DFT results

Task: estimate the DFT (PBEsol) result for Mg4SSe2Te [R3m].
Answer: mean electron mass 0.20 m_e

Q: What does DFT (PBEsol) give for Cr2Co3 [I4/mmm] (at a pressure of 20 GPa)?
A: The calculated band gap is 0.00 eV.

Task: estimate the DFT (PBEsol) result for Cr3Fe5 [Cmmm] (remark: doubtful).
Answer: density 8.621 g/cm³, mean distance to the nearest neighbour 2.440 Å, lattice constant a 6.946 Å, lattice constant b 6.958 Å, lattice constant c 3.469 Å and mean distance from the Fe site to its 12 nearest neighbours 2.454 Å

Q: What does SevenNet-0 (machine-learned potential) give for Ir2HgGa [P42/mmc]?
A: The volume is 16.2 Å³/atom.

Q: What does AM05 give for BaMg2LaFe [P4/mmm]?
A: The density of states within about 0.2 eV of the Fermi level is 0.892 states/eV per atom.

Task: estimate the HSE06 hybrid DFT result for Li2Ba2AsBi [Amm2].
Answer: volume 30.2 Å³/atom

Task: estimate the HSE06 hybrid DFT result for TlAt [Fm-3m].
Answer: volume 46.8 Å³/atom

Q: What does PET-OMat-S (machine-learned potential) give for HgZn2Cd2STe4 [P1] (ordering with P1 symmetry, 67% of pairs unlike)?
A: The energy relative to the C2 order is -0.713 meV/atom.

Q: What does optPBE-vdW give for CdSiN2 [R-3m]?
A: The density of states within about 0.2 eV of the Fermi level is 0.212 states/eV per atom and the mean Fermi velocity is 2.321 10⁵ m/s.

Q: What does r2SCAN meta-GGA give for Y2CoCrO6 [R-3] (remark: doubtful)?
A: The energy of formation is -2.80 eV/atom.

Q: What does DFT-LDA give for Hf2Nb2Ge3 [C2/m]?
A: The density of states within about 0.2 eV of the Fermi level is 0.395 states/eV per atom.

Task: estimate the HSE06 hybrid DFT result for InBi [P4/nmm] (+2.4% biaxial (110) strain at constant perpendicular cell length) (remark: doubtful: the k-mesh, or the interpolation on it, may be too coarse).
Answer: density of states within about 0.2 eV of the Fermi level 0.125 states/eV per atom

Q: What does MACE-MPA-0 (machine-learned potential) give for Sb2Te3 [R-3c]?
A: The volume is 35.8 Å³/atom.
Experimentally, Sb2Te3 (R-3m) has a volume of 31.24 Å³/atom (diffraction).

Task: estimate the r2SCAN+rVV10 result for Mo5Ir3Ni2 [Cm] (at a pressure of 10 GPa).
Answer: density of states within about 0.2 eV of the Fermi level 0.827 states/eV per atom

Q: What does DFT (PBEsol) give for W3Mo4 [I4/mmm]?
A: The shear modulus (Hill average) is 136.9 GPa, the Young's modulus (Hill average) is 356.2 GPa, the elastic constant C11 is 509.2 GPa, the elastic constant C12 is 194.8 GPa, the elastic constant C13 is 189.2 GPa and the elastic constant C33 is 517.3 GPa.

Q: What does optB86b-vdW give for Pt [R-3m]?
A: The volume is 15.4 Å³/atom.
As measured, Pt (Fm-3m) has a volume of 15.09 Å³/atom (diffraction).

Q: What does r2SCAN meta-GGA give for BaAu [Pm-3m]?
A: The density is 8.790 g/cm³, the mean distance to the nearest neighbour is 3.449 Å, the lattice constant a is 3.982 Å and the shortest distance from Au to another atom is 3.449 Å.

Task: estimate the LAK result for BiTeSe3 [P21/m] (remark: doubtful: it includes the strain energy of another functional's geometry).
Answer: energy of formation -0.01 eV/atom

Task: estimate the r2SCAN meta-GGA result for MgIn2Se4 [I-4].
Answer: shear modulus (Hill average) 15.90 GPa, Young's modulus (Hill average) 40.57 GPa, elastic constant C11 40.38 GPa, elastic constant C12 23.36 GPa and elastic constant C13 24.77 GPa

Q: What does PET-OMAD-S (machine-learned potential) give for Cs2Te5 [C2/m]?
A: The volume is 39.7 Å³/atom.

Task: estimate the r2SCAN meta-GGA result for Nb2MoIr [P4/mmm].
Answer: density of states within about 0.2 eV of the Fermi level 0.709 states/eV per atom and mean Fermi velocity 4.270 10⁵ m/s

Q: What does DFT (PBEsol) give for RhZn13 [C2/m]?
A: The density is 8.034 g/cm³, the mean distance to the nearest neighbour is 2.512 Å, the lattice constant a is 10.71 Å, the lattice constant b is 7.424 Å, the lattice constant c is 5.050 Å and the β of the conventional cell is 101.3 °.
When RhZn13 (C2/m) is measured, a = 10.908, b = 7.537, c = 5.127 Å (single crystal, single-crystal X-ray diffraction, on the paper's own axes).

Task: estimate the r2SCAN+D3(BJ) result for ZrS3 [Cmcm] (+1% [001] uniaxial strain).
Answer: energy relative to the unstrained cell 0.907 meV/atom and uniaxial stress, positive in tension 1.422 GPa

Q: What does SOGGA give for BaPd2As2 [C2/m] (at 3 GPa)?
A: The volume is 19.6 Å³/atom.